First-principles data

When CdMgS₂ [Pc, #7] is calculated with PBEsol, the mean electronic dielectric constant ε∞ is 5.513 and the n_avg (long-wavelength limit, mean over directions) is 2.348. When Al₂Ca₃Te₆ [R3, #146] is calculated with PET-OMAD-S (machine-learned potential), the atomic volume is 36.7 Å³/atom. We ran PBEsol on beta-tin telluride (uniaxially strained by +2% along [110]) and found that its atomic volume is 31.1 Å³/atom. Experiment gives unstrained SnTe (Fm-3m) a volume of 31.11 Å³/atom (diffraction). We ran r²SCAN on AlGa₂In₂As₅ [I4̄m2, #119] (ε_biax = -0.8% in the (001) plane) and found that its lowest optical-branch frequency at the BZ center (negative for an imaginary mode) is 48.90 cm^-1. When β-molybdenum digermanide is calculated with PET-OMat-S (machine-learned potential) (remark: without LO-TO splitting), the highest Γ-point phonon frequency is 242 cm^-1. When RbBTiO₄ [F4̄3m, #216] is calculated with LDA+U, the theoretical lowest direct band-gap energy E_dir is 4.244 eV. We ran PBEsol+D3(BJ) on Mg₂BaS₃ [P3̄m1, #164] and found that its atomic volume is 20.9 Å³/atom. We ran r²SCAN on Cs2Pd2PtSe4 [Fmmm] (+0.75% biaxial strain in the (010) plane) and found that its low-frequency dielectric constant is 9.4. When PtBaH₂ [R3̄m, #166] is calculated with PBEsol (remark: doubtful: it relaxed to a cell whose proportions differ from the given one's by over 8%), the low-frequency dielectric constant is 16.8. We ran r²SCAN on TaNa₂RbSe₄ [I4̄2m, #121] (under 4 GPa pressure) and found that its atomic volume is 27.4 Å³/atom. When InGa₂Ca₂ [Immm, #71] is calculated with PBEsol, the bulk modulus B is 46 GPa. When ZrAl2Ge [I4/mmm] is calculated with r²SCAN, the elastic Debye temperature θD is 484.9 K.